When chernovite-(Y) (YAsO₄) (temperature: 300) is calculated with r²SCAN, the lattice thermal conductivity along c at 300 K by the Boltzmann equation in r2SCAN is 17.99 W/(m K).
When cubic CeNiPb (F-43m, #216) is calculated with r²SCAN, the shear modulus is 44 GPa and the Young's modulus is 112 GPa.
When HgGeSe3 (C2221) is calculated with HSE06, the calculated least direct gap is 1.68 eV.
We ran r²SCAN on rhombohedral CsW₃Br₃Cl₄ (R3, #146) and found that its formation energy is -1.05 eV per atom.
We ran PBEsol on trigonal PbLa₄Ti₄O₁₅ (P-3c1, #165) and found that its static dielectric constant is 95.1.
We ran r2SCAN+rVV10 on hexagonal TiTe (P6₃/mmc, #194) and found that its calculated band gap is 0.00 eV.
We ran HSE06 with spin-orbit coupling where it matters, at 300 K on ZnSnO2 (Pnnm) (carriers: electrons) and found that its density-of-states mass of the electrons in HSE06 is 0.60 mₑ.
We ran r²SCAN on monoclinic ordered Hf₀.₅Zr₀.₅O₂ (P2/c, #13) and found that its density is 7.47 g/cm³, its energy above competing phases is 34 meV/atom and its cohesive energy is 7.64 eV/atom.
When orthorhombic TaCrNiB₂ (Imm2, #44) is calculated with r²SCAN, the volume is 9.9 Å³ per atom.
When orthorhombic BSF (Pnnm, #58) is calculated with HSE06+D3, the calculated band gap is 5.16 eV.
We ran HSE06 on orthorhombic C₂ON₂ (Pbcn, #60) (temperature: 300) and found that its lattice thermal conductivity in its best direction at 300 K by the Boltzmann equation in HSE06 is 186.86 W/(m K), its mean lattice thermal conductivity with one isotope of each element at 300 K by the Boltzmann equation in HSE06 is 160.13 W/(m K), its share of the heat-carrying phonons' scattering that is by four-phonon collisions at 300 K by the Boltzmann equation in HSE06 is 2.5 %, its free path beyond which half of the heat is carried at 300 K by the Boltzmann equation in HSE06 is 361.9 nm, its lattice thermal conductivity along a at 300 K by the Boltzmann equation in HSE06 is 118.71 W/(m K) and its lattice thermal conductivity along b at 300 K by the Boltzmann equation in HSE06 is 170.77 W/(m K).
When the orthorhombic Zr₃CuO (130) surface (Cmcm, #63) is calculated with r²SCAN, the surface energy is 1.67 J/m².
When trigonal Sr₂LaY₂Se₄I₂ (P3m1, #156) is calculated with r2SCAN+rVV10, the width of the clear window above the lowest plasmon is 0.00 eV, the width of the hyperbolic range of photon energy is 0.51 eV, the chroma C* is 12, the lightness L* is 34, the redness a* is 12 and the yellowness b* is 1.
We ran r2SCAN+U on rhombohedral MgMnO₂ (R-3m, #166) and found that its calculated band gap is 2.75 eV.
When the rhombohedral Ir₃Si₂ (10-14) surface (R-3c, #167) is calculated with r²SCAN, the surface energy is 1.88 J/m².
When the pyrite-type IrO₂ (111) surface is calculated with r²SCAN, the surface energy is 1.83 J/m².
We ran r2SCAN+rVV10 on Cs2MgSnTe4 (I-42m) and found that its formation energy is -0.95 eV per atom.
We ran r²SCAN on trigonal YAl₂C₂ (P-3m1, #164) and found that its net magnetic moment is 0.00 μB per atom.
We ran r2SCAN+rVV10 on rhombohedral CaMg₂Bi₆ (R-3m, #166) (spin-restricted) and found that its density is 7.73 g/cm³, its cohesive energy is 2.59 eV/atom and its states at Fermi level is 0.004 per eV per atom.
We ran r²SCAN on tetragonal SrOs₄B₄ (P4₂/n, #86) (remark: the magnetic order is undecided) and found that its net magnetic moment is 0.08 μB per atom.
We ran r²SCAN on tetragonal AcVO₃ (I4/mcm, #140) and found that its volume is 12.5 Å³ per atom.
When triclinic Na₄WO₅ (P-1, #2) is calculated with r2SCAN+U, the shear modulus is 48 GPa and the Young's modulus is 117 GPa.
When cubic Cs₂RbBiTe₃ (P2₁3, #198) is calculated with r2SCAN+rVV10, the volume is 47.4 Å³ per atom.
We ran Boltzmann equation in PET-MAD, on a structure that the potential relaxed and DFT didn't on orthorhombic W₅MoO₁₂ (P2₁2₁2₁, #19) (temperature: 300, grain: 50) and found that its mean lattice thermal conductivity in grains of 50 nm at 300 K by the Boltzmann equation in a learned potential is 4.73 W/(m K).
We ran r²SCAN on the (010) surface of Cs3TaNb2O6F6 (Pc) and found that its surface energy is 0.32 J/m².
When tetragonal Y₂VO₄(PO₄) (I-4m2, #119) (temperature: 300) is calculated with Boltzmann equation in r2SCAN, the mean lattice thermal conductivity in r2SCAN at 300 K is 9.1 W/(m K), the lattice thermal conductivity in its worst direction at 300 K by the Boltzmann equation in r2SCAN is 7.91 W/(m K), the ratio of the best direction's lattice thermal conductivity to the worst's at 300 K by the Boltzmann equation in r2SCAN is 1.44, the mean width of the phonons, as a share of their frequency, at 300 K by the Boltzmann equation in r2SCAN is 1.32 % and the share of the lattice thermal conductivity that is tunnelling between modes at 300 K by the Boltzmann equation in r2SCAN is 4.23 %.
When tetragonal ordered Hg₀.₇₅Zn₀.₂₅Au₂O₄ (P-4, #81) is calculated with r²SCAN, the electronic permittivity by r2SCAN is 7.82.
When the orthorhombic NOF (211) surface (Pnma, #62) is calculated with r2SCAN+rVV10, the surface energy is 0.14 J/m².
We ran r²SCAN on trigonal CaLaAl₄Si₄ (P-3m1, #164) and found that its volume is 21.3 Å³ per atom.
When cubic CsRbHfMoN₄ (P2₁3, #198) (temperature: 300) is calculated with Boltzmann equation in r2SCAN, the mean lattice thermal conductivity at 300 K by the Boltzmann equation in r2SCAN is 0.83 W/(m K), the lattice thermal conductivity in its worst direction at 300 K by the Boltzmann equation in r2SCAN is 0.83 W/(m K), the ratio of the best direction's lattice thermal conductivity to the worst's at 300 K by the Boltzmann equation in r2SCAN is 1.00, the mean width of the phonons, as a share of their frequency, at 300 K by the Boltzmann equation in r2SCAN is 7.46 % and the share of the lattice thermal conductivity that is tunnelling between modes at 300 K by the Boltzmann equation in r2SCAN is 66.56 %.
When cubic Li₃Hg (Pm-3m, #221) is calculated with r²SCAN, the volume is 17.6 Å³ per atom. As measured, Li3Hg (Fm-3m) has a volume of 17.65 Å³/atom (diffraction).
We ran r²SCAN on HfTiNb2 (F-43m) and found that its formation energy is 0.07 eV per atom.